Calculated properties

formula  symmetry  case  lab value  method  remark  result
antifluorite Mg2Pb  -  -  -  r2SCAN  -  calculated band gap Eg 0.25 eV
rock-salt AgCl  Fm-3m  (001) in-plane biaxial strain of +1%, no out-of-plane cell relaxation  unstrained AgCl (Fm-3m): electron mass 0.302 m_e  GFN1-xTB (tight binding)  -  me* 0.77 m_e
monoclinic AlAs2Ga2InSb2  Cm  at 0.5 GPa  -  PBE  -  longest Sb–X distance (X = first-shell neighbor) 2.821 Å; relative volume change -0.982 %
trigonal Bi2HgPb  P3m1  -  -  PW91  doubtful: it includes the strain energy of another functional's geometry  ΔHf 0.20 eV/atom
B2 AsTh  -  -  AsTh (Fm-3m): volume 26.62 Å³/atom (diffraction)  PBEsol  -  mean atomic volume 23.4 Å³/atom
trigonal GaN3ScY  P3m1  -1.5% biaxial strain parallel to (0001)  -  PBE  -  (0001) out-of-plane strain 0.730 %
monoclinic O2Ti  P2_1/c  keeping the HfO2 lattice  -  PBE  -  average nearest-neighbor distance 1.859 Å; Ti-site bond length averaged over the 7 nearest neighbours 2.189 Å
monoclinic Mo2S3Te5W2  Pm  -2.4% biaxial strain parallel to (001)  -  rev-vdW-DF2  -  lattice constant a 5.720 Å; lattice constant b 3.307 Å; lattice constant c 13.75 Å; ρ 8.262 g/cm³; average nearest-neighbor distance 2.588 Å; minimum first-shell distance around Te 2.694 Å
monoclinic Mo3Si8W  C2/m  -0.8% biaxial strain parallel to (001)  -  PBEsol  -  calculated band gap Eg 0.00 eV
Cd5S3SeTe  Imm2  -  -  PET-OMat-S+D3(BJ) (machine-learned potential)  -  mean atomic volume 27.6 Å³/atom
orthorhombic LuTaVZr  Pmm2  -  -  PBEsol  -  near-Fermi-level density of states (DOS, window half-width ≈ 0.2 eV) 1.020 states/eV per atom; Fermi-surface average of vF 3.148 10⁵ m/s
monoclinic Li2Mn3O8Sb  C2/m  -  -  rSCAN  -  maximum local spin moment 3.721 μ_B
SnSiO4  R-3m  -  -  r2SCAN  doubtful: it includes the strain energy of another functional's geometry  ΔHf -2.02 eV/atom
rhombohedral Sb2Se3  R-3m  -  Sb2Se3 (Pnma): volume 27.09 Å³/atom (diffraction)  PBE+D3(BJ)  -  mean atomic volume 26.3 Å³/atom
rhombohedral Al5As3P2  R3m  -  -  PET-OMat-S (machine-learned potential)  -  incompressibility 73 GPa
Bi5SbTe9  -  two-dimensional structure, both in-plane lattice constants changed by -0.5%  -  PBEsol  -  average nearest-neighbor distance 3.051 Å; distance between the outermost atomic planes 7.571 Å; minimum first-shell distance around Sb 2.952 Å; longest Sb–X distance (X = first-shell neighbor) 3.179 Å